ScBN2 (#156) / PBEsol (remark: without LO-TO splitting) / highest zone-center phonon: 1064 cm-1
Sn2BiAsSe5 (Cmc21) / PET-OMAD-S (machine-learned potential) (remark: without LO-TO splitting) / highest zone-center phonon: 194 cm-1
rock-salt RbF (Fm-3m), -1% uniaxial strain along [001] / PBEsol (remark: without LO-TO splitting) / highest zone-center phonon: 164 cm-1 [experiment: unstrained RbF (Fm-3m): highest zone-centre phonon = 156 cm⁻¹ (far-infrared reflection)]
Ca6Al2O (#225) / SevenNet-l3i5 (machine-learned potential) (remark: without LO-TO splitting) / highest zone-center phonon: 269 cm-1
Ta2Al3Ti2 (#166) / EAM (force field) (remark: without LO-TO splitting) / highest zone-center phonon: 256 cm-1
LaNiRuAl2 (P4/nmm) / PET-OMat-S (machine-learned potential) (remark: without LO-TO splitting) / highest zone-center phonon: 344 cm-1
Sc2TaN3O (Immm) / HSE06 (remark: without LO-TO splitting) / highest zone-center phonon: 847 cm-1
ordered PbSn0.5Si1.5C3 (#1) / SevenNet-l3i5 (machine-learned potential) (remark: without LO-TO splitting) / highest zone-center phonon: 1083 cm-1
ZrSiC2 (#25) / MACE-MPA-0 (machine-learned potential) (remark: without LO-TO splitting) / highest zone-center phonon: 819 cm-1
YCd4 (#51) / PET-OMat-S (machine-learned potential) (remark: without LO-TO splitting) / highest zone-center phonon: 160 cm-1
C18H8N4O2 (#14), at a pressure of 2 GPa / HSE06+D3(BJ) (remark: without LO-TO splitting) / highest zone-center phonon: 3265 cm-1
hunchunite (Au2Pb), -1.5% biaxial strain parallel to (001), zero out-of-plane strain / EAM (force field) (remark: without LO-TO splitting) / highest zone-center phonon: 141 cm-1
Li8Ag (#139) / PET-OMAD-S (machine-learned potential) (remark: without LO-TO splitting) / highest zone-center phonon: 345 cm-1
Ba3Bi2P4 (#15) / SevenNet-0 (machine-learned potential) (remark: doubtful: it relaxed to a cell whose proportions differ from the given one's by over 8%; without LO-TO splitting) / highest zone-center phonon: 258 cm-1
ordered Mg0.6Zn0.4S0.2Te0.8 (#160) / PET-OMAD-S (machine-learned potential) (remark: without LO-TO splitting) / highest zone-center phonon: 361 cm-1
ZrHf2Al4 (#139) / SevenNet-0 (machine-learned potential) (remark: without LO-TO splitting) / highest zone-center phonon: 371 cm-1
Cd5HgSSe5 (#146) / PET-MAD-S 1.6 (machine-learned potential) (remark: without LO-TO splitting) / highest zone-center phonon: 256 cm-1
Pb3CdBi (#11) / SevenNet-l3i5 (machine-learned potential) (remark: doubtful: it relaxed to a cell whose proportions differ from the given one's by over 8%; without LO-TO splitting) / highest zone-center phonon: 86 cm-1
WNi2 (#139) / PET-OMat-S (machine-learned potential) (remark: without LO-TO splitting) / highest zone-center phonon: 261 cm-1
In2GaAlO6 (Cm) / SevenNet-0 (machine-learned potential) (remark: without LO-TO splitting) / highest zone-center phonon: 677 cm-1
BaIn6Pb2 (#123) / PET-OMAD-S (machine-learned potential) (remark: doubtful: it relaxed to a cell whose proportions differ from the given one's by over 8%; without LO-TO splitting) / highest zone-center phonon: 111 cm-1
V7AlN2 (#225) / PBEsol (remark: without LO-TO splitting) / highest zone-center phonon: 730 cm-1
ordered LiGa1.5Al0.5In (#71) / HSE06 (remark: without LO-TO splitting) / highest zone-center phonon: 326 cm-1
Zr2GeSbTe2 (#115) / rev-vdW-DF2 (remark: without LO-TO splitting) / highest zone-center phonon: 219 cm-1
Al4NP2As (#156) / PET-MAD-S 1.6 (machine-learned potential) (remark: without LO-TO splitting) / highest zone-center phonon: 721 cm-1
NbAg3Zn2 (P4/mmm) / PET-OMat-S (machine-learned potential) (remark: without LO-TO splitting) / highest zone-center phonon: 181 cm-1
AgCdF3 (#221) / LDA (remark: without LO-TO splitting) / highest zone-center phonon: 570 cm-1
Au3Cu3Sn2 (Pmmm) / PBEsol (remark: without LO-TO splitting) / highest zone-center phonon: 168 cm-1
Ru7Si2O12 (#15), in the unit cell of Fe7Si2O12 / MACE-MPA-0 (machine-learned potential) (remark: without LO-TO splitting) / highest zone-center phonon: 701 cm-1
YRh2B2C (I4/mmm) / PBEsol (remark: without LO-TO splitting) / highest zone-center phonon: 1286 cm-1
HfZrAg8 (C2/m) / PBEsol (remark: without LO-TO splitting) / highest zone-center phonon: 215 cm-1
ZnInGeN3 (#9) / PET-OMAD-S (machine-learned potential) (remark: without LO-TO splitting) / highest zone-center phonon: 721 cm-1